HfMoSn2S8 (C2/m); HSE06; theoretical band gap 0.00 eV
Cu3Ni2 (C2/m); PBEsol; volume 10.9 Å³/atom
CeSnO4 (P4/mmm), -3% biaxial strain parallel to (001); HSE06 (remark: without LO-TO splitting); top optical phonon 662 cm-1
anti-CdCl2-type Y2C, +0.8% biaxial strain parallel to (0001); PBEsol; lowest optical phonon at the zone centre (negative if imaginary) 132.9 cm⁻¹
NaLiSrBr4 (Cm), at p = 4 GPa; HSE06; longest distance from Na to its first shell of neighbours 2.802 Å; change in volume -19.04 %
ScIn2AlN4 (Cmmm), -2% uniaxial strain along [001]; LDA; theoretical smallest direct gap 1.145 eV
Ag2ZnSiO4 (Pc); r²SCAN+D3(BJ)-ATM; theoretical smallest direct gap 1.161 eV
CdGa4P4Se (R3m); LDA; hole mass (harmonic mean over directions) 0.208 m_e
Sr2Fe2OS2Cl2 (I4/mmm), uniaxial [001] strain of -2%; MACE-MPA-0 (machine-learned potential) (remark: without LO-TO splitting); top optical phonon 282 cm-1
Sc2O2S (P-3m1), +3% biaxial strain parallel to (0001); WC; volume 13.8 Å³/atom; vs experimental value: unstrained Sc2O2S (P63/mmc): volume = 13.43 Å³/atom (diffraction)
SnPb3S3Se (Pmmm); mBEEF; theoretical smallest direct gap 0.207 eV
Sc2B3N5 (I-4m2), at p = 2 GPa; r2SCAN (remark: without LO-TO splitting); top optical phonon 1055 cm-1
Cu2HgGeSe3Te (Cm); PBEsol; energy of formation -0.19 eV/atom
CuPS (Pmn2_1); revTPSS; density of states within about 0.2 eV of the Fermi level 0.349 states/eV per atom
SrBi2O6 (P-31m), +3% biaxial strain parallel to (10-10); r2SCAN; energy relative to the unstrained cell 10.67 meV/atom; mean in-plane stress, positive in tension 3.462 GPa
TiPd2 (I4/mmm), uniaxial [100] strain of +3%; EAM (force field); energy relative to the unstrained cell 0.129 meV/atom; uniaxial stress, positive in tension 0.043 GPa
powellite (CaMoO4), +2% (001) biaxial strain, out-of-plane dimension fixed; r2SCAN; theoretical band gap 3.84 eV; vs experimental value: unstrained CaMoO4 (I41/a): band gap = 4.76 eV (single crystal, optical absorption edge)
W2MoSi6 (C222); HSE06; theoretical smallest direct gap 1.015 eV
TiPt2Se5Te (Cm), at p = 6 GPa; rVV10; density of states within about 0.2 eV of the Fermi level 0.227 states/eV per atom
Hg2TiSe2S2 (Fmm2); HISS; theoretical band gap 1.90 eV
FeIr2Rh (I-4m2); PET-OMat-S (machine-learned potential); energy of formation -0.07 eV/atom
ordered Cs0.5Na0.5MgP (P4mm); PBEsol; volume 26.4 Å³/atom
PtAl4Sn (P4/mmm), keeping the PtAl4Ge lattice; HSE12s; density of states within about 0.2 eV of the Fermi level 0.157 states/eV per atom
Al2Y (I4/mmm); r2SCAN; volume 21.0 Å³/atom